Q: What does HSE06 give for Hg substituting for Ga in InGa4P5 (I-4) (1 in 12)?
A: The calculated width of the largest electronic gap close to E_F is 2.078 eV and the calculated electronic gap between occupied and empty levels is 0.000 eV.

Q: What does HSE06 give for the neutral Cl vacancy in a sheet of CdCl2 (36-atom simulation cell)?
A: The calculated width of the largest electronic gap close to E_F is 3.031 eV, the calculated electronic gap between occupied and empty levels is 1.090 eV, the total spin magnetic moment of the cell is 1 Bohr magnetons and the highest spin moment of any atom is 0.063 Bohr magnetons.

Q: What does revM06 give for neutral Tl on the Y site in YScTl2Te4 (P2/m) (32-atom simulation cell)?
A: The calculated width of the largest electronic gap close to E_F is 1.413 eV.

Task: estimate the r2SCAN result for an Ag atom occupying a Hg lattice site in ordered Mg0.5Hg0.5Te (Pmn2_1) (sublattice concentration 1/8).
Answer: calculated width of the largest electronic gap close to E_F 0.987 eV and calculated electronic gap between occupied and empty levels 0.000 eV

Task: estimate the DD-PBE0 result for CoGaB2O6 (R-3).
Answer: calculated width of the largest electronic gap close to E_F 4.517 eV and calculated electronic gap between occupied and empty levels 4.517 eV

Q: What does HSE06@PBE give for a neutral He interstitial defect in cotunnite-type CaH2 (24-atom simulation cell)?
A: The calculated width of the largest electronic gap close to E_F is 4.127 eV and the calculated electronic gap between occupied and empty levels is 4.127 eV.

Task: estimate the r²SCAN+D3(BJ) result for a Nb atom occupying a Ti lattice site in MgTiTa2O8 (C2) (sublattice concentration 1/4).
Answer: calculated width of the largest electronic gap close to E_F 2.997 eV and calculated electronic gap between occupied and empty levels 0.235 eV

When Ag3PS4 (Pmn21) is measured, the band gap is 2.43 eV (powder, diffuse reflectance).
Q: What does DD-RSH-CAM give for Ag3PS4 (Pmn2_1)?
A: The calculated width of the largest electronic gap close to E_F is 2.636 eV and the calculated electronic gap between occupied and empty levels is 2.636 eV.